Computed values

formula  space group  case  method  remark  result  lab value
orthorhombic Hg2STe  Pmc21  with the lattice vectors of Cd2STe  GGA-PBEsol  -  bulk modulus 54 GPa  -
rhombohedral NaRhF6  R-3  -  r²SCAN  doubtful: the cell may not be fully relaxed  lattice constant a 5.088 Å; density 3.636 g/cm³  a = 5.24, c = 14.62 Å (powder XRD)
triclinic CdAuF5  P-1  -  MVS  doubtful  electron effective mass 4.01 m_e  -
tetragonal Mg4FeSTe4  I-4  -  GGA-PBEsol  -  volume 30 Å³/atom  -
hexagonal MgCdCl2  P63/mmc  -  vdW-DF-C09  -  volume 25 Å³/atom  -
tetragonal TiAgGe2  P4/nmm  -  WC  -  density of states within about 0.2 eV of the Fermi level 0.508 states/eV per atom  -
WMoS3Se  -  2D form  mTASK  -  theoretical smallest direct gap 1.903 eV  -
trigonal RhPt4Ag3  P3m1  -  GGA-PBEsol  -  density 16.30 g/cm³; mean distance to the nearest neighbour 2.744 Å; lattice constant a 2.755 Å; lattice constant c 18.70 Å; mean distance from the Rh site to its 12 nearest neighbours 2.761 Å  -
tetragonal CaFe2Si2  I4/mmm  P = 2 GPa  r²SCAN  -  density of states within about 0.2 eV of the Fermi level 0.416 states/eV per atom; spin polarisation near the Fermi level 47.07 %; largest spin moment on one atom 2.211 μB  -
tetragonal MgMn4S4Te  I-4m2  -  HSE  -  largest spin moment on one atom 4.531 μB  -
Co2Pt  C2/m  spins up-down-up-down  GGA-PBEsol  -  largest spin moment on one atom 1.138 μB; energy relative to the parallel start 267.7 meV per Co atom; density of states within about 0.4 eV of the Fermi level 2.063 states/eV per atom  -
monoclinic Co3Ru2Cu2  C2/m  -  HSE03  -  magnetic moment 1.1 μB/atom  -
monoclinic Br  P21/c  -  DD-r2SCANH  -  theoretical band gap 2.1 eV  -
rhombohedral Pb5Sn2Se2Te5  R3m  P = 2 GPa  GFN1-xTB (tight binding)  -  volume 27 Å³/atom  -
NbMoCo6  P4/mmm  -  PBEsol+DMFT  -  largest lasting moment of a d shell in the paramagnet 0.541 μB; largest instantaneous moment of a d shell 1.761 μB; mass enhancement of the quasiparticles 1.695  -
tetragonal LuMn2Sn2  I4/mmm  -  LDA  not the ground state  theoretical band gap 0.0 eV  -
trigonal Bi2SbTe3  P-3m1  uniaxially strained by -1.5% along [0001]  rev-vdW-DF2  -  volume 34 Å³/atom  -
tetragonal CoPtAgAl3  I4/mmm  -  PET-OMat-S (machine-learned potential)  -  bulk modulus 125 GPa  -
Al2O3  Pbca  -  r²SCAN  -  density 4.026 g/cm³; mean distance to the nearest neighbour 1.851 Å; lattice constant a 4.782 Å; lattice constant b 5.042 Å; lattice constant c 13.96 Å; mean distance from the Al site to its 6 nearest neighbours 1.919 Å  Al2O3 (phase not stated): density = 3.98 g/cm³ (single crystal, whisker)
hexagonal Ti2HfC  P63/mmc  -  OFR2  -  density of states within about 0.2 eV of the Fermi level 0.638 states/eV per atom  -
Sr2ZrO2Se2  I4/mmm  -  r²SCAN  -  bulk modulus 77 GPa  -
monoclinic HfTaTeSSe2  C2/m  ε_biax = +1.6% in the (010) plane  HSE06+D3(BJ)  -  theoretical band gap 0.0 eV  -
NbO2  -  2D form  GGA-PBEsol  -  density of states within about 0.2 eV of the Fermi level 0.905 states/eV per atom  -
triclinic C8H12S4  P-1  -  DD-RSH-CAM  -  theoretical band gap 4.5 eV  -
cubic K2SnCl6  Fm-3m  +2% biaxial strain in the (001) plane  r²SCAN  -  theoretical smallest direct gap 2.965 eV  -
hexagonal Hf4AlC2Te  P-6m2  -  LDA  -  density of states within about 0.2 eV of the Fermi level 0.210 states/eV per atom  -
CuGaSi2O6  R3  at 5 GPa  GLLB-SC  -  theoretical smallest direct gap 3.048 eV  -
L12 TaCo3  Pm-3m  uniaxially strained by +1.5% along [111]  LAK  -  density of states within about 0.2 eV of the Fermi level 0.602 states/eV per atom; mean Fermi velocity 3.049 10⁵ m/s  -
tetragonal Zn4MnSe4Te  I-4  -  GGA-PBEsol  -  elastic constant C33 79.29 GPa; elastic constant C44 31.97 GPa; largest spin moment on one atom 4.215 μB; Poisson's ratio (Hill average) 0.326; longitudinal speed of sound in a polycrystal 4.135 km/s; transverse speed of sound in a polycrystal 2.102 km/s  -
rhombohedral Rb2KAu3Bi2  R-3m  strained +3% in shear between [0001] and [11-20]  WC  -  hole mass (harmonic mean over directions) 0.374 m_e  -
rhombohedral Co5In2Ni  R3m  ε_biax = +2% in the (10-10) plane, all other strains zero  PET-OMat-S (machine-learned potential)  -  energy relative to the unstrained cell 9.648 meV/atom; mean in-plane stress, positive in tension 5.276 GPa  -
RhGa2  Fm-3m  on the lattice of RhSn2  r²SCAN  -  elastic constant C44 19.93 GPa; longitudinal speed of sound in a polycrystal 2.582 km/s; transverse speed of sound in a polycrystal 1.647 km/s; elastic Debye temperature 194.3 K  -